DFT results

* Co3In2B2 [Cmmm]: MACE-MPA-0 (machine-learned potential) (remark: without LO-TO splitting) highest optical phonon frequency at Γ 720 1/cm
* cubic Cu6SiO8 [F-43m, no. 216]: SevenNet-0 (machine-learned potential) (remark: without LO-TO splitting) highest optical phonon frequency at Γ 795 1/cm
* tetragonal Na2TlNbO4 [I-42m, no. 121]: LDA (remark: without LO-TO splitting) highest optical phonon frequency at Γ 804 1/cm
* FeMnNi3 [Cmcm]: PET-OMat-S (machine-learned potential) (remark: without LO-TO splitting) highest optical phonon frequency at Γ 287 1/cm
* Ca2AgAuAs2 [P-6m2]: MACE-MPA-0 (machine-learned potential) (remark: without LO-TO splitting) highest optical phonon frequency at Γ 192 1/cm
* tetragonal HgAl2O4 [P-42m, no. 111]: MACE-MPA-0 (machine-learned potential) (remark: without LO-TO splitting) highest optical phonon frequency at Γ 690 1/cm
* AgTlVF6 [F-43m]: PET-OMat-S (machine-learned potential) (remark: without LO-TO splitting) highest optical phonon frequency at Γ 539 1/cm
* rhombohedral ordered CuCdP0.5Sb0.5 [R3m, no. 160]: PBEsol (remark: without LO-TO splitting) highest optical phonon frequency at Γ 253 1/cm
* rhombohedral ordered Ge1.5Si1.5N4 [R3, no. 146], (0001) biaxial strain, ε = +0.75%: PBEsol (remark: without LO-TO splitting) highest optical phonon frequency at Γ 892 1/cm
* monoclinic BeCd2SSe2 [Cm, no. 8]: PBEsol (remark: without LO-TO splitting) highest optical phonon frequency at Γ 544 1/cm
* monoclinic C4H6Se [C2/c, no. 15]: HSE06+D3(BJ) (remark: without LO-TO splitting) highest optical phonon frequency at Γ 3168 1/cm
* tetragonal ordered SrSn0.5Ge0.5P2 [I-4, no. 82]: MACE-MPA-0 (machine-learned potential) (remark: without LO-TO splitting) highest optical phonon frequency at Γ 367 1/cm
* Cu9In4 [P-43m], at 5 GPa: PET-OMAD-S (machine-learned potential) (remark: without LO-TO splitting) highest optical phonon frequency at Γ 249 1/cm
* tetragonal La2Ru3CoGa4 [P-4m2, no. 115]: HSE06 (remark: without LO-TO splitting) highest optical phonon frequency at Γ 283 1/cm
* Pb3FeNb2O9 [P-3m1]: PBEsol (remark: without LO-TO splitting) highest optical phonon frequency at Γ 762 1/cm
* hexagonal SrCaNI [P6_3mc, no. 186]: BEEF-vdW (remark: without LO-TO splitting) highest optical phonon frequency at Γ 420 1/cm
* trigonal MnFe2Co4Ni2 [P3m1, no. 156]: PET-OMat-S (machine-learned potential) (remark: without LO-TO splitting) highest optical phonon frequency at Γ 277 1/cm
* Nb2Zr2CN3 [R-3m]: PET-MAD-S 1.6 (machine-learned potential) (remark: without LO-TO splitting) highest optical phonon frequency at Γ 567 1/cm
* monoclinic CoNiCu4Al4 [Cm, no. 8]: PET-OMat-S (machine-learned potential) (remark: without LO-TO splitting) highest optical phonon frequency at Γ 404 1/cm
* orthorhombic CO2 [Pnma, no. 62], under 1 GPa pressure: rVV10 (remark: without LO-TO splitting) highest optical phonon frequency at Γ 2326 1/cm [expt.: CO2 (alpha-CO2 (cubic), Pa-3): highest zone-centre phonon 2344 cm⁻¹ (film, 65 K, infrared transmission spectroscopy)]
* orthorhombic Ti5C2N3 [Immm, no. 71]: PBEsol (remark: without LO-TO splitting) highest optical phonon frequency at Γ 644 1/cm
* HfZr3Ti3Mg [P3m1]: PET-MAD-S 1.6 (machine-learned potential) (remark: without LO-TO splitting) highest optical phonon frequency at Γ 270 1/cm
* monoclinic ordered Ge0.25Sn0.75O2 [P2/m, no. 10]: PBEsol (remark: without LO-TO splitting) highest optical phonon frequency at Γ 756 1/cm
* orthorhombic SnHg3Se2Te2 [Cmm2, no. 35]: PET-MAD-S 1.6+D3(BJ) (machine-learned potential) (remark: without LO-TO splitting) highest optical phonon frequency at Γ 169 1/cm